With DFT-r2SCAN, we obtain for InGeO<sub>2</sub> (R-3m) a total magnetic moment per atom of 0.00 Bohr magnetons per atom.
Calculations on CoK<sub>5</sub>O<sub>2</sub>Se (P4/mmm) with r2SCAN+rVV10 yield a cell volume per atom of 26.7 Å3/atom.
Calculations on Cu<sub>2</sub>Ba<sub>4</sub>O<sub>7</sub> (P2<sub>1</sub>/c) with r2SCAN+U yield a ΔH<sub>f</sub> of -2.14 eV atom⁻¹.
Calculations on gamma-GaSe with r2SCAN+D4 yield a shear modulus μ of 19 GPa and a Young modulus of 48 GPa.
Calculations on Mg<sub>2</sub>Ba<sub>2</sub>Sb<sub>3</sub> (C2/m) with DFT-HSE06 yield a calculated band-gap energy of 0.72 eV.
Calculations on HfZnAl2 (Cmcm) with DFT-r2SCAN yield a calculated density of 7.41 g/cc, a ΔE vs. competing phases of 138 meV atom⁻¹, an atomisation energy per atom of 4.04 eV atom⁻¹ and a DOS(E<sub>F</sub>) of 0.39 per eV per atom.
Calculations on SrCa5O6 (C2/m) (temperature: 600, mass of: Sr, mass: 40.1) with Boltzmann equation in the hybrid HSE06, with Sr's mass set to 40.1 yield an orientationally averaged κ<sub>ph</sub> at T = 600 K from the BTE with HSE06 force constants and an artificial mass for one element of 5.70 W/(m·K), a phonon thermal conductivity κ<sub>ph</sub> in the best heat-conducting direction at 600 K from HSE06 Boltzmann transport, with the mass of one atomic species altered of 6.12 W/(m·K), a HSE06 Boltzmann-transport lattice thermal conductivity κ<sub>l</sub> along the poorest-conducting direction at 600 K after mass substitution on one element of 5.28 W/(m·K), a lattice thermal conductivity anisotropy ratio κ<sub>max</sub>/κ<sub>min</sub> at 600 K (BTE, HSE06, one element's mass changed) of 1.16, a directionally averaged lattice thermal conductivity of the isotopically pure crystal at 600 K from the Boltzmann transport equation using HSE06, with an altered atomic mass for one element of 5.72 W/(m·K) and an average fractional linewidth Γ/ω at T = 600 K from the HSE06 phonon BTE with a fictitious mass for one atomic species of 4.84 %.
With DFT-r2SCAN, we obtain for a (010)-oriented LaBaF<sub>5</sub> surface (C2/c) a surface energy of 0.44 J/m^2.
Calculations on anti-K2NiF4-type Ca<sub>4</sub>As<sub>2</sub>O with DFT-HSE06 yield a calculated band-gap energy of 1.94 eV.
Calculations on a (11-20)-oriented CrNaRbO<sub>4</sub> surface (P31c) (NSP calculation) with DFT-r2SCAN yield a surface energy of 0.30 J/m^2.
With r2SCAN, for one domain at 0 K, we obtain for MnZn<sub>3</sub>S<sub>4</sub> (P3m1) a magnitude of d<sub>33</sub> along [001] of 2.2 pC/N.
With DFT-r2SCAN, we obtain for PdSc (Fm-3m) a total magnetic moment per atom of 0.00 Bohr magnetons per atom.
With r2SCAN, quasi-harmonic to first order, we obtain for Zn<sub>3</sub>MgSe<sub>4</sub> (P-43m) an α<sub>V</sub>/3 at room temperature (r2SCAN) of 7.4 ppm/K, a linear thermal expansivity α averaged from 300 K to 1000 K using the r2SCAN meta-GGA of 8.0 ppm/K, a Grüneisen γ (300 K, r²SCAN) of 0.81 and a thermal pressure coefficient αK_T at room temperature calculated with r²SCAN of 1.34 MPa/K.
Calculations on ZrFe4Al (F-43m) with DFT-r2SCAN yield a calculated density of 6.96 g/cc, a ΔE vs. competing phases of 38 meV atom⁻¹, an atomisation energy per atom of 4.84 eV atom⁻¹ and a DOS(E<sub>F</sub>) of 0.72 per eV per atom.
With Boltzmann equation in r2SCAN, we obtain for Sr<sub>6</sub>ScGaB<sub>6</sub>O<sub>18</sub> (R-3) a Wigner coherence term as a fraction of the total lattice thermal conductivity at room temperature (r2SCAN, Boltzmann transport) of 15.53 %, a ratio of largest to smallest principal lattice thermal conductivity at room temperature from the phonon Boltzmann equation at the r²SCAN level of 1.34, a minimum over directions of the r2SCAN lattice thermal conductivity (LTC) at room temperature of 2.39 W/(m·K), a mean ratio of phonon line width to phonon frequency at room temperature (DFT-BTE, r2SCAN) of 2.16 % and an average lattice thermal conductivity at room temperature from the Boltzmann transport equation with r2SCAN of 2.67 W/(m·K).
Calculations on Cu<sub>2</sub>CaO<sub>2</sub> (Pnma) with Boltzmann equation in the hybrid HSE06 yield an off-diagonal fraction κ<sub>OD</sub>/κ<sub>L</sub> at room temperature from phonon Boltzmann transport at the HSE06 level of 10.20 %, a max/min LTC anisotropy at room temperature (DFT-HSE06 + BTE) of 1.05, a κ<sub>L</sub> along the lowest-κ<sub>L</sub> direction (HSE06, 300 K) of 3.53 W/(m·K), a HSE06 mean relative line width of the phonon modes at room temperature from the Peierls-Boltzmann equation of 4.29 % and an orientationally averaged κ<sub>ph</sub> at room temperature from the BTE with HSE06 force constants of 3.65 W/(m·K).
With DFT-r2SCAN, we obtain for Zr2AlGe (Amm2) a calculated density of 6.10 g/cc, a ΔE vs. competing phases of 12 meV atom⁻¹, an atomisation energy per atom of 5.48 eV atom⁻¹ and a DOS(E<sub>F</sub>) of 0.46 per eV per atom.
With DFT-HSE06, we obtain for In4Sb2S9 (P-3c1) a calculated smallest direct gap of 1.54 eV and a calculated E<sub>g</sub> (with SOC) of 1.42 eV.
Calculations on GeS<sub>2</sub> (Ibam) with HSE06+D3 yield a calculated smallest direct gap of 3.29 eV, a calculated density of 3.06 g/cc and a ΔE vs. competing phases of 40 meV atom⁻¹. Experimentally, GeS2 (orthorhombic, Fdd2) has a density of 3.01 g/cm³.
Calculations on SrB2O4 (Pbcn) with DFT-r2SCAN yield a κ<sub>L</sub> along the highest-κ direction at room temperature (r2SCAN, BTE) of 9.36 W/(m·K).
Calculations on V<sub>2</sub>LuO<sub>6</sub> (P-1) with HSE06, on the structure from r2SCAN+U yield a high-frequency dielectric constant of 4.88.
Calculations on Nb<sub>2</sub>Ti<sub>3</sub>Ni<sub>3</sub>Li<sub>4</sub>O<sub>16</sub> (Cm) with r2SCAN+U yield a total magnetic moment per atom of 0.00 Bohr magnetons per atom.
With DFT-r2SCAN, we obtain for VY<sub>3</sub>O<sub>6</sub> (R-3) a ΔH<sub>f</sub> of -3.56 eV atom⁻¹.
Calculations on ZnHgS<sub>2</sub> (R3m) with r2SCAN's bands fitted to HSE06's (with spin-orbit coupling) yield an E<sub>g</sub> used (HSE06+SOC) of 1.48 eV.
With DFT-r2SCAN, we obtain for the (211) surface of FeSi (Pm-3m) (no spin) an electron work function of 4.84 eV.
Calculations on β-Ga<sub>2</sub>Se<sub>3</sub> (Cc) with ensemble Monte Carlo (on r2SCAN's valleys corrected by HSE06) yield an electron v<sub>d</sub> (100 kV/cm) of 0.92 10⁷ cm/s.
With r2SCAN+rVV10, we obtain for TbS<sub>2</sub> (P2<sub>1</sub>/c) a bulk elastic modulus of 91 GPa.
With DFT-r2SCAN, we obtain for a (21-30)-oriented CoZr<sub>5</sub>Sb<sub>3</sub> surface (P6<sub>3</sub>/mcm) a surface energy of 1.28 J/m^2.
With DFT-r2SCAN, we obtain for CuBaSi (P6<sub>3</sub>/mmc) (spin-orbit: if heavy) a ρ(300 K) for 8 nm × 8 nm wire (r2SCAN, SOC-corrected where applicable) of 30.2 uOhm cm.
With TASK, we obtain for BeGeN2 (Pna21) a calculated band-gap energy of 4.75 eV. In the lab, BeGeN2 (Pmc21) shows a band gap of 4.9 eV (powder, diffuse reflectance).
Calculations on Pt<sub>3</sub>La<sub>4</sub> (R-3c) with DFT-r2SCAN yield a ΔH<sub>f</sub> of -1.13 eV atom⁻¹.
Calculations on MnP-type RhAs with DFT-PBEsol yield a room-temperature resistivity of 53.4 uOhm cm.